Crystal, Symmetry, System, measured, Method, Remark, Result
Mo3VS4Se4, P3m1, (0001)-plane biaxial strain: +1%, -, PBE+D2, -, density of states within about 0.4 eV of the Fermi energy 0.146 states/eV per atom; spin polarisation in the vicinity of the Fermi level -19.84 %; largest atomic spin magnetic moment 0.679 μB
chalcopyrite AgAlSe2, -, (100)-plane biaxial strain: -4.5%, unstrained AgAlSe2 (I-42d): volume = 23.83 Å³/atom (diffraction), PET-OMAD-S+D3(BJ) (machine-learned potential), -, volume per atom 22.6 Å³ per atom
cubic SrTiO3, -, (110)-plane biaxial strain: +1.6%, -, MS2, -, E(ε) − E(0) 6.548 meV atom⁻¹; mean in-plane stress σ∥ (positive = tensile) 5.767 GPa
ordered Al0.5In1.5O3, R32, "R3 ordering, 38% unlike pairs", -, SevenNet-0 (machine-learned potential), -, formation energy per atom -1.91 eV atom⁻¹
HfMoCN, P-6, P = 8 GPa, -, DFT (r2SCAN), -, volume per atom 11.5 Å³ per atom
C, Fd-3m, +3% biaxial strain in the (001) plane, "unstrained C (diamond, Fd-3m): smallest direct gap = 7.35 eV", GW (G₀W₀@PBE), -, calculated smallest direct gap 6.557 eV
Ba2MnHgS4, P4/mmm, ferromagnetic (110) planes stacked antiferromagnetically, -, HSE03, -, net magnetic moment μ 0.00 μB per atom
CaF2, Fm-3m, +6.75% shear strain between [001] and [110], unstrained CaF2 (Fm-3m): band gap = 12.1 eV (bulk), GW (G₀W₀@PBE), -, calculated band gap 10.62 eV
ordered Nb0.5Ta0.5C, P4/mmm, -, -, optB86b-vdW, -, density of states within about 0.2 eV of the Fermi energy 0.340 states/eV per atom; average Fermi velocity 8.485 10⁵ m/s
SnSe, I4/mmm, -, "SnSe (orthorhombic (GeS-type, Pnma)): band gap = 0.99 eV (single crystal, 20 K, x-polarised optical absorption)", rev-vdW-DF2, -, calculated band gap 0.00 eV
Sr2TiSnO6, Fm-3m, +2% [110] uniaxial strain, -, PET-OMat-S (machine-learned potential), -, volume per atom 13.2 Å³ per atom
HfCrN2, P3m1, -, -, DFT-PBEsol, -, net magnetic moment μ 0.56 μB per atom
SiSe2, P3121, -, SiSe2 (Ibam): volume = 28.25 Å³/atom (diffraction), DFT-PBEsol, -, volume per atom 24.7 Å³ per atom
GeSb2Te4, -, atomically thin sheet, -, DFT (r2SCAN), doubtful, E_vac − E_VBM 5.12 eV
TiHf3Se2Te6, P3m1, -, -, PET-MAD-S 1.6 (machine-learned potential), doubtful: it includes the strain energy of another functional's geometry, formation energy per atom -0.91 eV atom⁻¹
Co2CuAl3, C2/m, -, -, DFT (r2SCAN), -, density of states within about 0.2 eV of the Fermi energy 0.596 states/eV per atom; spin polarisation in the vicinity of the Fermi level -42.08 %; largest atomic spin magnetic moment 1.189 μB
Li2CdPb, P-6m2, -, -, SCAN, -, density of states within about 0.2 eV of the Fermi energy 0.450 states/eV per atom; average Fermi velocity 9.080 10⁵ m/s
GaAlAs2, P-4m2, on the lattice of GaAlP2, -, DFT-PBE, -, static relative permittivity 12.0
NbVO5, Pmn21, -, -, DFT-PBE, -, a 3.721 Å; lattice constant c 12.38 Å; calculated density 3.913 g/cm^3; ⟨dNN⟩ 1.764 Å
HfN, P63/mmc, -, HfN (Fm-3m): volume = 11.53 Å³/atom (diffraction), DFT-PBE, -, volume per atom 11.7 Å³ per atom
Ti4Co5Ni, P4/mmm, -, -, RPBE, doubtful, net magnetic moment μ 0.38 μB per atom
Cs2NaInCl6, Fm-3m, +0.8% biaxial strain in the (001) plane, -, DFT-PBEsol, -, electron effective mass 0.42 m_0
MoTe2, -, sheet, -, DFT-PBE, -, E_vac − E_VBM 4.91 eV
SnCdGe2Sb4, Cm, -, -, PET-OMat-S (machine-learned potential), without LO-TO splitting, highest phonon wavenumber at q = 0 (without LO–TO splitting) 209 cm^-1